Within AM05, CuZr [#166] is found to have a DOS within ~0.4 eV of E_F of 1.107 states/eV per atom.
Y₄O₄BrCl₃ [#107] was studied in SevenNet-0 (machine-learned potential), where its polycrystalline shear modulus in the Voigt-Reuss-Hill approximation equals 21.60 GPa, its VRH-averaged elastic modulus E equals 51.65 GPa, its max. Γ phonon freq. (computed cell) equals 596.5 cm-1, its Poisson's ratio (Hill) equals 0.195, its v_L (polycrystal) equals 3.717 km/s and its speed of sound (shear waves, polycrystal) equals 2.287 km/s.
ordered GaSe₀.₅S₀.₅(100) [#31] (9.3 Å thick) was studied in LDA, where its VBM depth below vacuum equals 5.34 eV.
SnO₂(0001) [#152] (8.3 Å thick) was studied in PBE (remark: doubtful: it includes the strain energy of another functional's geometry), where its surface energy γ equals 0.59 J m-2.
Within PBE+D3(BJ), Ga₃SeS₂ [#12] is found to have a hole effective mass (harmonic mean over directions) of 0.327 mₑ, a polycrystalline shear modulus in the Voigt-Reuss-Hill approximation of 19.97 GPa and a VRH-averaged elastic modulus E of 49.78 GPa.
In the lab, Ta (Im-3m) shows a mean surface energy of 2.5 J/m² (at the melting point). Within PET-OMAD-S (machine-learned potential), the (111) surface of Ta [Im-3m] (8.5 Å film) is found to have a surface energy γ of 2.83 J m-2.
Na(Ta) in TaNbVN₃ [#156] (1 out of 4) was studied in SevenNet-0 (machine-learned potential), where its energy of substitution equals 1.50 eV.
Experiment gives PtSi (Pnma) a volume of 14.95 Å³/atom (diffraction). Within SevenNet-l3i5 (machine-learned potential), orthorhombic PtSi [Pnma] is found to have an atomic volume of 15.4 Å3/atom.
Within r2SCAN, the (010) surface of Th2SiGe [Pmc21] (17.6 Å film) is found to have a surface energy γ of 1.52 J m-2.
CdMnCl₄ [#10] was studied in LDA (remark: doubtful), where its electron effective mass m* equals 1.34 mₑ.
Within HSE06, an isolated sheet of CdBr₂ is found to have a calculated largest energy gap near the Fermi level of 4.462 eV and a calculated highest occupied to lowest unoccupied eigenvalue gap of 4.462 eV.
Ta₂NbV₃N₆ [#174] was studied in LAK (remark: doubtful: it includes the strain energy of another functional's geometry), where its enthalpy of mixing ΔH_mix from the P-6 end members TaVN₂ and NbVN₂ equals -0.371 meV per atom.
ScNbN₂Br₂ [#25] was studied in LAK (remark: doubtful: it includes the strain energy of another functional's geometry), where its heat of formation equals -1.65 eV per atom.
Within r2SCAN, YGaAl₂N₄(010) [#12] (4.6 Å thick) is found to have a WF of 4.28 eV.
Within PET-OMAD-S (machine-learned potential), HfZr₂N₃ [#139] is found to have an atomic volume of 11.6 Å3/atom.
Within PBEsol, v(S)[0] in stannite-type Cu₂HgGeS₄ ((001)-oriented, in-plane biaxial strain of +1.5%, supercell size 32 atoms) is found to have a calculated highest occupied to lowest unoccupied eigenvalue gap of 0.126 eV.
monoclinic YNbO₄(010) (10.9 Å thick) was studied in PBEsol, where its VBM depth below vacuum equals 7.11 eV.
Within PET-OMat-S (machine-learned potential), RuPtGeSi(001) [#4] (14.7 Å thick) is found to have a surface energy γ of 1.00 J m-2.
Within HSE03, Bi(Sn) (site 2 of 2) in ordered Sn₀.₇₅Ge₀.₂₅O₂ [#71] (1 out of 6) (remark: doubtful) is found to have a net spin magnetisation per cell of 0.000 μB and a largest atomic spin magnetic moment of 0.000 μB.
Within PBE+D3(BJ), Zr3S4Se2 [C2/m] is found to have a mass density of 4.548 g/cm³, an average distance from each atom to its closest neighbor of 2.576 Å, a cell parameter a of 13.31 Å, a b-axis lattice constant of 3.670 Å, a c lattice constant of 8.626 Å and a lattice angle β of the conventional cell of 104.2 degrees.
In experiments on undoped ZnO (P63mc), the band gap is 3.4 eV (298 K). Hᵢ[0] in rocksalt ZnO [#225] (32-atom host supercell) was studied in AM05, where its calculated largest energy gap near the Fermi level equals 0.560 eV and its calculated highest occupied to lowest unoccupied eigenvalue gap equals 0.000 eV.
Within PBEsol+D3, MgZn₅O₆(10-10) [#157] (14.6 Å thick) is found to have a calculated minimum vertical band gap of 1.530 eV.
As substituting for Te in Be4Te3Se [P-43m] (1 in 12) was studied in r2SCAN, where its cell parameter a equals 5.507 Å, its doped-site bond distance d_avg, averaged over the 4 nearest neighbours equals 2.229 Å and its change in cell volume per atom equals -1.917 %.
Within WC, Pt₂Al₉(001) [#14] (13.2 Å thick) is found to have a DOS within ~0.2 eV of E_F of 0.307 states/eV per atom.